Simulation summary

ordered ZnS0.5Se0.5 (#115), +1.6% biaxial strain in the (110) plane by DFT-PBE -> volume per atom 22 A^3/atom
LiZnPO4 (#82), +1% uniaxial strain along [001] by DFT-PBEsol -> volume per atom 12 A^3/atom; vs experimental value: unstrained LiZnPO4 (Cc): volume 11.97 Å³/atom (diffraction)
V3Ni5B2 (#127) by DFT-PBE -> volume per atom 11 A^3/atom
Zr3Co2Si7 (#65) by DFT-PBE -> volume per atom 15 A^3/atom
ordered Mg0.375Zn0.625O (#6) by rigid-ion Morse (force field) -> volume per atom 12 A^3/atom
ZrTiSiGe (#6) by PET-MAD-S 1.6 (machine-learned potential) -> volume per atom 17 A^3/atom
Li4In3GaSe8 (#160), +0.5% biaxial strain in the (0001) plane by PET-MAD-S 1.6+D3(BJ) (machine-learned potential) -> volume per atom 25 A^3/atom
In2CS (#160) by r2SCAN+rVV10 -> volume per atom 21 A^3/atom
TaNbO5 (#6), -1% uniaxial strain along [001] by MACE-MPA-0 (machine-learned potential) -> volume per atom 14 A^3/atom
HgZn2S2Se (#44) by SevenNet-0+D3(BJ) (machine-learned potential) -> volume per atom 22 A^3/atom
1T-TaSe2, +2% biaxial strain in the (0001) plane by rev-vdW-DF2 -> volume per atom 22 A^3/atom; vs experimental value: unstrained TaSe2 (P63/mmc): volume 21.67 Å³/atom (diffraction)
Zn2Sn3O8 (#186), -2% biaxial strain in the (0001) plane by DFT-PBEsol -> volume per atom 12 A^3/atom
TaWCN (#25), +2% biaxial strain in the (001) plane by DFT-PBEsol -> volume per atom 11 A^3/atom
Nb by PET-OMAD-S (machine-learned potential) -> volume per atom 18 A^3/atom; vs experimental value: volume 18.07 Å³/atom (diffraction)
L12-ordered CoNi3 by EAM (force field) -> volume per atom 11 A^3/atom
CoNi2Cu2 (#166), -1% biaxial strain in the (0001) plane by PET-OMat-S (machine-learned potential) -> volume per atom 11 A^3/atom
PbCaZrHfO6 (#216) by SevenNet-l3i5 (machine-learned potential) -> volume per atom 14 A^3/atom
hexagonal La2O3 (P-3m1), -1.6% biaxial strain in the (0001) plane by DFT-PBEsol -> volume per atom 16 A^3/atom; vs experimental value: unstrained La2O3 (Ia-3): volume 18.62 Å³/atom (diffraction)
Y3Os4Fe4C6 (#69) by DFT-PBE -> volume per atom 12 A^3/atom
NbSn2S6 (#164), at 6 GPa by rVV10 -> volume per atom 20 A^3/atom
GeF2 (#19) by rev-vdW-DF2 -> volume per atom 16 A^3/atom; vs experimental value: volume 16.73 Å³/atom (diffraction)
Fe3Co2Pd2 (#160), -3.6% uniaxial strain along [0001] by EAM (force field) -> volume per atom 12 A^3/atom
V4AlC3 MAX phase by DFT-PBE -> volume per atom 11 A^3/atom
PtNi3Ge2Si2 (#99), -1% biaxial strain in the (001) plane by DFT-PBE -> volume per atom 13 A^3/atom
Ge2InSbTe5 (P-3m1) by rev-vdW-DF2 -> volume per atom 30 A^3/atom
ordered Sn0.25Si0.75O2 (#12), +1% biaxial strain in the (100) plane by rigid-ion Morse (force field) -> volume per atom 9 A^3/atom
Sr3Ru2SnO9 (P4/mmm) by MACE-MPA-0 (machine-learned potential) -> volume per atom 13 A^3/atom
V2TaNbC4 (#12) by DFT-PBEsol -> volume per atom 10 A^3/atom
Zr2V2GeSi (#99) by DFT-PBEsol -> volume per atom 16 A^3/atom
ZrN (#187) by PET-OMAD-S (machine-learned potential) -> volume per atom 12 A^3/atom; vs experimental value: ZrN (Fm-3m): volume 11.99 Å³/atom (diffraction)
AlTaO4 (#12), -3.6% biaxial strain in the (001) plane by DFT-PBEsol -> volume per atom 11 A^3/atom; vs experimental value: unstrained AlTaO4 (C2/m): volume 11.73 Å³/atom (diffraction)
Sc2AlBiO6 (#146) by DFT-PBE -> volume per atom 12 A^3/atom